## In4GaSb5 in R3m
LAK results
remark: doubtful
density of states within about 0.4 eV of the Fermi level: 0.028 states/eV per atom

## Cu2O in Pn-3m
HSE06 results
calculated band gap: 1.98 eV
experimental value: band gap = 2.1 eV (direct)

## hafnium oxide in P4<sub>2</sub>/nmc, F incorporated on the O sublattice, under +0.5% of biaxial strain in the (001) plane, 6.25% F
PBEsol results
lattice constant a: 3.570 Å
lattice constant c: 5.101 Å
mean distance from the doped site to its 2 nearest neighbours: 2.136 Å
change in volume per atom: -0.385 %

## BiSb<sub>3</sub>Se<sub>2</sub>Te<sub>4</sub> in Pm, two-dimensional (2D) nanosheet, 1 layer
r2SCAN+D3(BJ) results
remark: doubtful
ionization potential: 5.07 eV

## Li<sub>4</sub>Co<sub>3</sub>OF<sub>8</sub> in Cm, neutral Co vacancy defect (site 1 of 3), 48-atom cell
PBEsol+U results
net spin moment of the cell: 26 μB
largest spin moment on one atom: 2.949 μB

## SnGePCl in Pmn21, sheet, 2 layers
rev-vdW-DF2 results
mean distance to the nearest neighbour: 2.525 Å
height between the outermost atoms: 18.96 Å
mean spacing of the layers: 10.56 Å

## khatyrkite (Al<sub>2</sub>Cu)
PBEsol results
energy of formation: -0.18 eV per atom
experimental value: formation enthalpy = -9.75 kcal/mol (298 K)

## rhombohedral antimony, substitutional As, 1 in 32
PBE results
substitution energy: 0.07 eV

## LiZnP in F-43m
PET-MAD-S 1.6 (machine-learned potential) results
volume: 15.5 Å³ per atom
experimental value: volume = 16.08 Å³/atom (diffraction)

## Ga<sub>2</sub>AlN<sub>3</sub> in I-4m2, Si incorporated on the Al sublattice, 1 in 5
PBEsol results
substitution energy: 1.94 eV

## ordered Sn<sub>0.25</sub>Si<sub>0.75</sub> in P-4m2
PBEsol results
calculated widest gap near the Fermi level: 0.227 eV
calculated gap between filled and empty levels: 0.227 eV

## Au3AgIn in P3m1, neutral Au vacancy (next to 3 Ag, 6 Au and 2 In), 30-atom cell, from the pure elements
PBE results
remark: doubtful: it includes the strain energy of another functional's geometry
defect formation energy: -0.69 eV

## HfZrNbN3 in Imm2, (010) surface, 6.7 Å film
PET-OMat-S (machine-learned potential) results
surface energy: 1.11 J/m²

## CuH<sub>2</sub>AsO<sub>4</sub> in Pna2<sub>1</sub>, neutral H vacancy defect (site 2 of 2), 32-atom cell
r2SCAN+D4 results
net spin moment of the cell: 1 μB
largest spin moment on one atom: 0.254 μB

## silica in Pna2<sub>1</sub>, neutral O vacancy defect (site 1 of 2), 24-atom cell, Si-rich
PBEsol results
remark: doubtful: it includes the strain energy of another functional's geometry
defect formation energy: 0.85 eV

## CuIn<sub>2</sub> in C2/m, (010) facet, 8.6 Å film
RPBE results
work function: 3.84 eV

## Pd6Si2Ge in P-6
PBE results
remark: doubtful: it includes the strain energy of another functional's geometry
energy of formation: -0.64 eV per atom

## MgZnO2 in P3m1, (11-20) surface, 8.2 Å film
PBEsol results
electron affinity: 3.65 eV

## lithium iodate in P6<sub>3</sub>
WC results
calculated band gap: 3.51 eV
experimental value: band gap = 4.37 eV (298 K)

## zirconium nitride chloride in R-3m, two-dimensional (2D) nanosheet, 1 layer
r2SCAN+rVV10 results
calculated band gap: 2.20 eV
experimental value: bulk ZrNCl (R-3m): band gap = 2.5 eV

## germanium phosphide in C2/m, two-dimensional (2D) nanosheet, 1 layer
HSE06@PBE results
electron affinity: 3.61 eV

## GaBP<sub>2</sub> in Pmc2<sub>1</sub>
PBE results
energy of formation: -0.24 eV per atom

## In<sub>3</sub>Al<sub>2</sub>P<sub>2</sub>As<sub>3</sub> in Cm, neutral Al vacancy defect (site 2 of 2), 30-atom cell
LDA results
remark: doubtful: the moment doesn't fit the electron count, so bands are partly filled on this k-mesh
net spin moment of the cell: 1.58 μB
largest spin moment on one atom: 0.409 μB

## H4FeMnO4 in P2/m, Cu substituting for Mn, 1 in 4
LDA results
remark: not the ground state
calculated gap between filled and empty levels: 0.000 eV